1. In₅GaAs₂P₂Sb₂ in C2: HISS volume per atom 27.9 Å^3/atom
2. Mg4TeSe3 in Pm-3m, -2% biaxial strain in the (111) plane: HISS volume per atom 21.2 Å^3/atom
3. ordered MgS₀.₆Se₀.₄ in I-4m2: PET-OMat-S (machine-learned potential) volume per atom 24.6 Å^3/atom
4. InSn in I4₁/amd: DFT-PBEsol volume per atom 26.1 Å^3/atom
5. Ti₂ZrS₄Se₂ in P3m1, -1% (0001) biaxial strain: DFT (LDA) volume per atom 19.0 Å^3/atom
6. ordered Si₀.₅Ge₀.₂₅Sn₀.₂₅ in Fmm2: DFT-r2SCAN volume per atom 25.4 Å^3/atom
7. TaPt in Pmma: r2SCAN+D3(BJ)-ATM+SOC volume per atom 16.1 Å^3/atom
8. Cu₂In₂STe₃ in C2: PET-MAD-S 1.6 (machine-learned potential) volume per atom 27.7 Å^3/atom
9. Cs3RbAg2Bi2 in Pm: PET-OMat-S+D3(BJ) (machine-learned potential) volume per atom 42.0 Å^3/atom
10. ScY2Ga2N5 in R3m: DFT-PBEsol volume per atom 14.5 Å^3/atom
11. B3 aluminum antimonide, P = 2 GPa: MS-PBEl volume per atom 29.0 Å^3/atom [measured: AlSb (F-43m) at ambient pressure: volume 28.86 Å³/atom (diffraction)]
12. GeHfO3 in R3m: PET-MAD-S 1.6+D3(BJ) (machine-learned potential) volume per atom 14.0 Å^3/atom